r2SCAN+rVV10 run on trigonal ordered Mg0.4Cd0.6S (P3m1, no. 156) finished: enthalpy of formation = -1.1 eV atom⁻¹
HSE06 hybrid DFT run on orthorhombic Ca1 O4 Pr2 (Pbam, no. 55) (remark: 4f levels left out) finished: calculated band gap Eg = 3.9 eV
DFT (PBE) run on MgBeC (F-43m) finished: enthalpy of formation = 0.3 eV atom⁻¹
r2SCAN meta-GGA run on cubic Ge1 Pt1 Zr1 (F-43m, no. 216) finished: ρ = 10.15 g/cm³, energy above the convex hull of competing phases = -222 meV/atom, cohesive energy (E_coh) = 6.21 eV atom⁻¹
r2SCAN+rVV10 run on Cu2O(SO4) (C2/m) finished: ρ = 4.25 g/cm³, energy above the convex hull of competing phases = 22 meV/atom, cohesive energy (E_coh) = 4.32 eV atom⁻¹ [experiment: density 4.17 g/cm³ (dolerophanite, specific gravity)]
HSEsol run on monoclinic Ba2 P2 S6 (P2_1/c, no. 14) finished: enthalpy of formation = -1.3 eV atom⁻¹
r2SCAN meta-GGA run on LiReO2F4 (C2221) finished: magnetic moment per atom = 0.0 Bohr magnetons per atom
HSE06 hybrid DFT run on rhombohedral Lu1 O6 Sb1 Y2 (R3, no. 146) finished: magnetic moment per atom = 0.0 Bohr magnetons per atom
r2SCAN meta-GGA run on tetragonal O6 Pb1 Ru2 Sr1 (I4/mmm, no. 139) finished: average volume per atom = 12 Å³/atom
r2SCAN meta-GGA run on BaMnRuAs2 (P4/nmm) finished: max. atomic moment = 3.93 Bohr magnetons, saturation magnetic polarisation Js = 0.00 T, Fermi-level spin polarization magnitude = 0.0 %, energetic preference for ferromagnetism over the lowest-lying alternative ordering = -416.5 meV per magnetic atom
r2SCAN meta-GGA run on cubic Li1 Sn3 (Pm-3m, no. 221) finished: average volume per atom = 25 Å³/atom
DFT (PBE) run on needle-like SrHfSe3 finished: enthalpy of formation = -1.6 eV atom⁻¹
HSE06 hybrid DFT run on orthorhombic Cs1 O4 Ta1 Tl2 (Imm2, no. 44) finished: calculated band gap Eg = 4.0 eV
r2SCAN+rVV10 run on monoclinic Co1 H3 O5 Ti1 (Cm, no. 8) finished: ρ = 3.68 g/cm³, energy above the convex hull of competing phases = 88 meV/atom, cohesive energy (E_coh) = 4.88 eV atom⁻¹
r2SCAN meta-GGA run on tetragonal B2 O4 Zn1 (I-4, no. 82) finished: enthalpy of formation = -2.3 eV atom⁻¹
r2SCAN meta-GGA run on RaF2 (P4/nmm) finished: average volume per atom = 20 Å³/atom [experiment: RaF2 (Fm-3m): volume 21.52 Å³/atom (diffraction)]
DD-r2SCANH run on orthorhombic Be1 Ca1 F4 (Cmcm, no. 63) finished: calculated band gap Eg = 14.1 eV
r2SCAN meta-GGA run on tetragonal In2 Mg1 S4 (I-4, no. 82) finished: ρ = 3.54 g/cm³, energy above the convex hull of competing phases = 40 meV/atom [experiment: In2 Mg1 S4 (spinel, Fd-3m): density 4.132 g/cm³ (X-ray density)]
HSE06 hybrid DFT run on rhombohedral Al1 Co1 H6 (R-3, no. 148) finished: calculated band gap Eg = 2.8 eV
r2SCAN meta-GGA run on monoclinic Fe1 Na3 O2 (C2/m, no. 12) finished: average volume per atom = 18 Å³/atom
r2SCAN meta-GGA run on cubic Na1 Pb1 Y1 (F-43m, no. 216) finished: enthalpy of formation = -0.4 eV atom⁻¹
r2SCAN+U run on orthorhombic Cr1 O3 Ti1 (Cmmm, no. 65) finished: max. atomic moment = 3.19 Bohr magnetons, saturation magnetic polarisation Js = 0.00 T, energetic preference for ferromagnetism over the lowest-lying alternative ordering = -174 meV per magnetic atom
r2SCAN meta-GGA run on CsCl-type IrGa (Pm-3m, no. 221) finished: average volume per atom = 14 Å³/atom [experiment: volume 13.55 Å³/atom (diffraction)]
r2SCAN+rVV10 run on monoclinic Ba1 S4 Y2 (C2/m, no. 12) finished: enthalpy of formation = -2.4 eV atom⁻¹
r2SCAN meta-GGA run on TcP3 (P21/m) finished: ρ = 5.31 g/cm³, energy above the convex hull of competing phases = 239 meV/atom, cohesive energy (E_coh) = 4.39 eV atom⁻¹, DOS at EF = 0.35 per eV per atom
r2SCAN meta-GGA run on tetragonal Co1 Ge1 La1 (I4_1md, no. 109) finished: calculated band gap Eg = 0.0 eV
HSE06 hybrid DFT run on rhombohedral Ba1 O6 Pb1 Ra1 Te1 (R3, no. 146) finished: calculated min. direct gap = 5.06 eV, ρ = 7.62 g/cm³, energy above the convex hull of competing phases = 35 meV/atom
r2SCAN+U run on tetragonal Fe2 O4 Ti1 (I4_1/a, no. 88) finished: enthalpy of formation = -2.3 eV atom⁻¹ [experiment: Fe2 O4 Ti1 (alloy, Fd-3m): formation enthalpy -1491 kJ/mol (298.15 K, assessed from experimental phase-equilibrium data)]
HSE06 hybrid DFT run on orthorhombic Al1 O6 Sc3 (Pna2_1, no. 33) finished: magnetic moment per atom = 0.0 Bohr magnetons per atom
r2SCAN+rVV10 run on FeCl3 (C2/m) finished: enthalpy of formation = -1.1 eV atom⁻¹ [experiment: FeCl3 (R-3): formation enthalpy -96.4 kcal/mol (291 K)]
DFT (PBE) run on tetragonal Au4 Hf4 Os1 Y1 (P4/m, no. 83) finished: calculated band gap Eg = 0.0 eV
r2SCAN+rVV10 run on KFe2Se2 (C2/m) finished: ρ = 4.91 g/cm³, energy above the convex hull of competing phases = 61 meV/atom, cohesive energy (E_coh) = 3.90 eV atom⁻¹, DOS at EF = 0.19 per eV per atom